With r2SCAN, we obtain for the Te_As defect (site 2 of 2) in ordered AlP₀.₂₅As₀.₇₅ (space group Pmm2) (on 1 of 12 sublattice sites) an a-axis length of 3.998 angstrom, a lattice parameter b of 8.003 angstrom, a c-axis length of 5.628 angstrom, an avg. dopant–NN distance (4 neighbors) of 2.708 angstrom and a relative change in volume per atom of 1.216 %. With LDA (VWN), we obtain for an ordered In₀.₅Ga₀.₅(110) slab (space group Pm3̄m) (7.5 Å thick film) a calculated bandgap of 0.0 eV. Calculations on ordered PdPtGe₀.₅Si₁.₅ (space group Pm) with r2SCAN (remark: doubtful: it includes the strain energy of another functional's geometry) yield an enthalpy of formation of -0.6 eV/atom. With PBE, we obtain for an intermetallic Co₂Cu(100) slab (space group I4/mmm) (3.8 Å thick film) a surface energy per unit area of 2.1 J m⁻². Calculations on a neutral Sc-on-Ta antisite (site 2 of 2) in LuScTa2O8 (space group P2) (24-atom cell, from the pure elements) with PBEsol yield a formation energy E_f of 4.3 eV. Calculations on the (110) surface plane of magnesium oxide MgO (space group Fm3̄m) (8.9 Å thick film) with SevenNet-l3i5 (machine-learned potential) yield a surface energy per unit area of 2.1 J m⁻². When MgO (Fm-3m) is measured, the mean surface energy is 1 J/m² (298 K, in vacuum or inert gas). With HSE06@PBE, we obtain for the (11-20) surface of CdZnSSe (space group R3m) (6.0 Å film) a calculated bandgap of 2.8 eV. As measured, Cd0.5Zn0.5S0.5Se0.5 (wurtzite, P63mc) has a band gap of 2.43 eV (film, 300 K, optical transmission). Calculations on an intermetallic InSn(010) slab (space group C2/m) (8.5 Å thick film) with PET-OMAD-S (machine-learned potential) (remark: doubtful) yield a surface energy per unit area of 0.5 J m⁻². With PBE, we obtain for the (11-20) surface of Rb2LiFeF6 (space group P-3m1) (12.1 Å film) an E_vac − E_VBM of 5.8 eV. With PBEsol, we obtain for the Sn_Ge defect (site 3 of 3) in ordered Si₀.₅Ge₀.₅ (space group Imm2) (on 1 of 15 sublattice sites) a ΔE_sub of 0.4 eV. Calculations on the Bi_Se defect in ordered GaTe₀.₅Se₀.₅ (space group R3m) (1 in every 7, with -1.2% equibiaxial strain parallel to (0001) in the ordered crystal's frame) with rev-vdW-DF2 yield an a-axis length of 3.913 angstrom, a c-axis length of 24.64 angstrom, an avg. dopant–NN distance (3 neighbors) of 2.710 angstrom and a relative change in volume per atom of -0.699 %. Calculations on a sheet of alpha-SnO (space group P4/nmm) (4 layers) with LDA yield an E_vac − E_VBM of 4.5 eV. Experiment gives SnO (P4/nmm) an ionisation energy of 4.65 eV (film, p-type, measured in air, photoelectron spectroscopy in air). With LDA, we obtain for an atomically thin sheet of 1T-HfSe₂ (space group P3̄m1) (2-layer) an EA of 5.3 eV. With PBE, we obtain for the neutral Oᵢ defect in C2 N3 Nb3 W2 (space group P3m1) (40-atom cell, μi = μi(pure element)) a formation energy E_f of 3.7 eV. Calculations on ordered WTe₀.₇₅S₀.₂₅Se (space group Pm) with PET-OMAD-S (machine-learned potential) (remark: doubtful: it includes the strain energy of another functional's geometry) yield an E_mix (ref. WSSe and WTeSe, both Pm) of -3.172 meV/atom. Calculations on PtCu5 (space group C2/m) with MEAM (force field) yield a minimum optical phonon frequency ω_min at the Γ point (imaginary modes negative) of 91.32 cm-1. Calculations on the scandium lead niobium oxide ScPb₂NbO₆ (space group Amm2) with B3LYP yield a calculated bandgap of 4.3 eV. In the lab, ScPb2NbO6 (alloy, Pm-3m) shows a band gap of 3.2 eV (optical absorption edge). With PBEsol, we obtain for a neutral Ge interstitial in GeSi9 (space group Imm2) (30-atom cell) a largest displacement magnitude among host-lattice atoms of 1.458 angstrom. Calculations on the Fe_W defect (site 2 of 2) in niobium tungsten molybdenum carbide NbW₂Mo₂C₅ (space group P3m1) (on 1 of 8 sublattice sites) with r2SCAN+rVV10 (remark: doubtful: it includes the strain energy of another functional's geometry) yield a ΔE_sub of 2.1 eV. Calculations on an atomically thin sheet of ordered Sn₀.₅Ge₀.₅S₂ (space group I4₁/a) (3-layer) with PBE+D3(BJ) yield an EA of 4.7 eV. Calculations on the (010) surface plane of hafnium vanadium oxide HfVO₄ (space group Cmmm) (10.0 Å thick film) with PBE yield a mean nearest-neighbour (NN) spacing of 1.951 angstrom, a vertical distance between the film's topmost and bottommost nuclei of 9.004 angstrom and a minimum interatomic distance of 1.834 angstrom. With HSE06@PBE, we obtain for a β-Ga₂Se₃(010) slab (space group Cc) (11.7 Å thick film) an E_vac − E_VBM of 5.9 eV. With SevenNet-l3i5+D3(BJ) (machine-learned potential), we obtain for a neutral Al vacancy in AlIn3P4 (space group P-43m) (32-atom cell, from the pure elements) a formation energy E_f of 3.8 eV. With MACE-MPA-0+D3(BJ) (machine-learned potential), we obtain for an ilmenite-type MgSnO₃(112̄0) slab (space group R3̄) (10.5 Å thick film) a surface energy per unit area of 1.8 J m⁻².